First-principles data

Calculations on Tl₃SbTe₃ in R3m, no. 160 (+6.75% [0001]/[11-20] shear strain) with r²SCAN+rVV10 yield a calculated Eg^dir of 0.345 eV.

With MACE-MPA-0 (machine-learned potential), we obtain for CrZn3As2Cl2 in Cmm2 (+4.5% shear strain between [010] and [001]) an E_strain of 3.436 meV/atom and a shearing stress of 1.151 GPa.

With PBE, we obtain for LaNbC₂ in P4/mmm, no. 123 a min. optical phonon freq. at Γ (imag. as negative) of -452.7 1/cm.

Calculations on Mg2SnGeO6 in R3 (-1% uniaxial strain along [11-20]) with rigid-ion Morse (force field) yield a volume per atom of 10.6 Å³/atom.

With PBE, we obtain for ordered Cd₀.₆Hg₀.₄S₀.₆Se₀.₄ in R3m, no. 160 (under biaxial strain of -1% in the (0001) plane) a min. optical phonon freq. at Γ (imag. as negative) of 18.71 1/cm.

With PW91, we obtain for ordered Sn₀.₂₅Ge₀.₇₅Se₀.₅S₀.₅ in Pm, no. 6 (under biaxial strain of +3% in the (001) plane) a me* of 0.29 mₑ.

Measurements on CuBr (F-43m) find an electronic permittivity of 4.4 (optical dielectric constant) and a refractive index of 2.116 (at 589 nm). Calculations on CuBr-IV with PBE+D4 (remark: doubtful) yield an average high-frequency dielectric constant of 5.596 and a zero-frequency electronic refractive index (directional average) of 2.365.

With PBEsol, we obtain for ZrHfO4 in P4/mmm (at 5 GPa) a min. optical phonon freq. at Γ (imag. as negative) of -199.8 1/cm.

When LaCoO3 (phase not stated) is measured, the saturation moment per atom is 0.12 μB (10 K, tensile-strained epitaxial film on LSAT(110), magnetization curve). Calculations on LaCoO₃ in Imma, no. 74 with PBEsol yield a magnetic moment of 0.25 Bohr magnetons per atom.

Calculations on Cu₂FeSn in Amm2, no. 38 (under 2 GPa) with PBE yield a volume per atom of 14.1 Å³/atom.

With PBEsol, we obtain for T1-phase NaNbO₃ (remark: doubtful) a me* of 0.45 mₑ.

With PET-MAD-S 1.6 (machine-learned potential), we obtain for CsRbZrF₆ in P3m1, no. 156 an elastic stiffness c44 of 14.32 GPa, a Poisson's ratio (Hill) of 0.291, a longitudinal sound velocity vl (polycrystalline) of 3.263 km/s, a transverse sound velocity vt of the polycrystalline aggregate of 1.771 km/s and a θD from elastic constants of 222.6 K.

Calculations on KLaSn₂O₆ in Pmm2, no. 25 with PBEsol yield a calculated Eg^dir of 1.630 eV.

Calculations on GaBN₂ in Pmm2, no. 25 (under 1.5 GPa) with PBE0@PBE yield a calculated electronic band gap of 4.52 eV.

As measured, unstrained CdS (wurtzite, P63mc) has a bulk modulus of 62.6 GPa. With MACE-MPA-0 (machine-learned potential), we obtain for CdS in R-3m (on the lattice of MnS) a B0 of 186 GPa.

With PBEsol, we obtain for GeScGaSe₄ in I-4m2, no. 119 a volume per atom of 22.0 Å³/atom.